HfZr3Ta4Nb4 (space group Cm) by r²SCAN → formation energy 0.08 eV/atom
Pt2WGe3 (space group Pmc21), neutral Ge self-interstitial, calculated in a cell of 24 atoms by PBEsol → density of states within about 0.4 eV of the Fermi level 0.353 states/eV per atom
InZnNiTi(110) slab (space group F-43m), 6.6 Å thick film by r²SCAN → surface energy 1.25 J/m2
CuSbS2 (space group P-1), neutral S vacancy (3-fold site), supercell size: 32 atoms, reference: pure elements by HSE06 (remark: doubtful: it includes the strain energy of another functional's geometry) → formation energy 1.94 eV
TiBa2O4 (space group P21/c), Lu incorporated on the Ba sublattice (8-fold site), 1 out of 8 by PBEsol → net spin moment of the cell 1 μB, largest spin moment on one atom 0.257 μB
Ga4In4P3As5 (space group P3m1), S incorporated on the P sublattice (next to 3 Ga and 1 In), 1 out of 9 by r²SCAN → computed gap between filled and empty levels 0.000 eV
Ga2InTe4(101) slab (space group I-42m), 10.9 Å thick film by r²SCAN → surface energy 0.25 J/m2
Al4Co2Sc3 (space group P-6), Ga incorporated on the Al sublattice (8-fold site), 1 out of 12 by r2SCAN+rVV10 → density of states within about 0.4 eV of the Fermi level 0.479 states/eV per atom, spin polarisation near the Fermi level -6.31 %, net spin moment of the cell 1.587 μB, largest spin moment on one atom 0.752 μB
Al2CuSe4 (space group I-42m) by SOGGA → density of states within about 0.2 eV of the Fermi level 0.495 states/eV per atom
CrNbCN (space group P4/mmm), O substituting for N, 1 in 8 by r²SCAN → substitution energy -1.94 eV
In3S4 (space group Fd-3m) by PET-MAD-S 1.6 (machine-learned potential) → volume 24.1 Å³/atom [expt.: volume 22.02 Å³/atom (diffraction)]
TlKCl4(001) slab (space group I41/a), 3.8 Å thick film by HSE06 → electron affinity 4.11 eV
SnAuGd(10-10) slab (space group P63mc), 12.1 Å thick film by HISS → density of states within about 0.2 eV of the Fermi level 0.317 states/eV per atom, spin polarisation near the Fermi level 19.42 %, largest spin moment on one atom 7.206 μB
Ba2TiRuO6 (space group P4/mmm), F substituting for O (next to 2 Ru), 1 in 18 by r²SCAN → lattice constant a 4.004 Å, lattice constant c 8.027 Å, mean distance from the doped site to its 2 nearest neighbours 2.149 Å, change in volume per atom 1.105 %
SnZnYb(11-20) slab (space group P63mc), 9.2 Å thick film by r2SCAN+rVV10 → surface energy 1.25 J/m2
AlPtRuTi (space group P4mm) by LDA → density of states within about 0.2 eV of the Fermi level 0.580 states/eV per atom, mean Fermi velocity 3.161 10⁵ m/s
Hg2AgCu3Si2S8 (space group P1) by evGW0@r2SCAN → computed band gap 1.24 eV
MgZnO2 (space group Pmc21), N substituting for O (next to 3 Mg and 1 Zn), 1 in 16 by HSE06 → computed gap between filled and empty levels 1.897 eV, net spin moment of the cell 1 μB, largest spin moment on one atom 0.640 μB
ZrTl2Br6, (001) surface slab, thickness: approx. 12 Å, indexing: ordered cell, substitution: I for outermost Br by r²SCAN → computed band gap 2.66 eV
Ni4CaBaGe2(11-20) slab (space group P-6m2), 8.1 Å thick film by r²SCAN → work function 3.25 eV
TiHf4CN4 (space group I4/m), neutral Ti antisite on the Hf site, supercell size: 30 atoms, reference: pure elements by SevenNet-0 (machine-learned potential) → formation energy 0.07 eV
ZnMoNb2 (space group P4/mmm) by r²SCAN → lattice constant a 3.281 Å, lattice constant c 6.091 Å
PtHfGe (space group P-62m) by HSE06 → computed band gap 0.00 eV
CaWF6 (space group Fm-3m) by PET-MAD-S 1.6 (machine-learned potential) → lowest optical phonon at the zone centre (negative if imaginary) 83.72 cm⁻¹
Ga4Al2PSb5 (space group R3) by revPBE0 → computed band gap 1.39 eV
lacunar spinel GaMo4S8 (space group F-43m), W incorporated on the Mo sublattice, x_W = 6.25% by HLE17 (remark: doubtful) → net spin moment of the cell 3.997 μB
RhV3Hf2 (space group R-3m) by LDA → density of states within about 0.4 eV of the Fermi level 0.965 states/eV per atom
GaRhRuTa(100) slab (space group I-4m2), 6.2 Å thick film by HSE06 → work function 4.54 eV
La2Pd4Sb3As (space group P-4m2), neutral La vacancy, 30-atom cell, from the pure elements by PET-MAD-S 1.6 (machine-learned potential) → formation energy 4.09 eV
Mg3TiRh4 (space group P4/mmm) by r²SCAN → lattice constant a 4.345 Å, lattice constant c 6.179 Å, density 7.579 g/cm³, mean distance to the nearest neighbour 2.653 Å, mean distance from Rh to its 14 nearest neighbours 2.843 Å
CuBaSi(11-20) slab (space group P-6m2), 8.2 Å thick film by AM05 → density of states within about 0.2 eV of the Fermi level 0.751 states/eV per atom
Zn2CdMgTe4 (space group P3m1) by vdW-DF2 → hole mass (harmonic mean over directions) 0.225 m_e